Computed values

r2SCAN+rVV10 predicts that 4H-SnSe2 [P63mc] has a lowest q = 0 optical phonon frequency ν_opt (minus sign if imaginary) of 22.86 cm-1.
RS-DDH predicts that trigonal LiNaGeF₆ [No. 149] has a calculated lowest direct band-gap energy E_dir of 12.74 eV.
DFT-LDA predicts that BiSbV2O8 [P2] (+1.5% biaxial strain in the (100) plane) has a volume of 14 Å³/atom.
r2SCAN meta-GGA predicts that RbIrS2 [R3m] (remark: without LO-TO splitting) has a highest Γ-point phonon frequency of 347 cm-1.
r2SCAN+D3(BJ)-ATM gives cubic AlLiNaKH₆ [No. 216] a ΔE_f of -0.3 eV per atom.
LAK gives trigonal Mg₂Cs₂Si₂O₇ [No. 162] a volume of 13 Å³/atom.
r2SCAN meta-GGA gives Cd2Hg2ZnSe5 [R3m] (+2.4% biaxial strain in the (10-10) plane, other dimensions held) (remark: doubtful: the gap is so narrow that the bands may be crossed or inverted) a calculated lowest direct band-gap energy E_dir of 0.059 eV.
DFT (PBEsol) gives orthorhombic In₅As₃S₃ [No. 25] a ΔE_f of -0.3 eV per atom.
DFT-LDA gives monoclinic Hg₂CdMgSe₄ [No. 6] a ΔE_f of -0.5 eV per atom.
r2SCAN meta-GGA gives tetragonal AuTa₄ [No. 87] (-1% biaxial strain in the (110) plane) a lowest q = 0 optical phonon frequency ν_opt (minus sign if imaginary) of 100.5 cm-1.
PET-OMat-S (machine-learned potential) predicts that CuAgIn2S4 [I-4] has a lowest q = 0 optical phonon frequency ν_opt (minus sign if imaginary) of 42.02 cm-1.
r2SCAN+D3(BJ) predicts that orthorhombic SiC [No. 65] (+0.8% biaxial strain in the (001) plane) has a unit-cell parameter a of 3.821 angstrom, a b of 9.703 angstrom, a lattice parameter c of 3.134 angstrom, a theoretical density of 2.292 g/cm^3, a mean nearest-neighbour (NN) spacing of 1.623 angstrom and a shortest C–X distance (X in the first shell) of 1.372 angstrom. In experiments on unstrained SiC (4-layer polytype, P63mc), the density is 3.2 g/cm³ (ceramic, sintered, mixed 4H/6H, powder with 1.69 wt% O).
PET-OMat-S+D3(BJ) (machine-learned potential) gives Cd4Hg2STe5 [P3m1] a ΔE_f of -0.3 eV per atom.
DFT (PBEsol) gives rhombohedral Fe₂CuIO₆ [No. 146] (remark: doubtful) an electron effective mass of 2.33 m_0.
Stillinger-Weber (force field) gives tetragonal HgTe [No. 136] (+1.5% biaxial strain in the (001) plane) (remark: without LO-TO splitting) a highest Γ-point phonon frequency of 199 cm-1. Measurements on HgTe (zinc blende, F-43m) find a highest zone-centre phonon of 116 cm⁻¹ (film, 1.5 K, resonant Raman scattering).
DFT (PBEsol) predicts that monoclinic NbLaBa₂O₆ [No. 12] (-1% uniaxial strain along [100]) has a strain energy E_s of 0.774 meV per atom and a uniaxial stress (tension positive) of -1.571 GPa.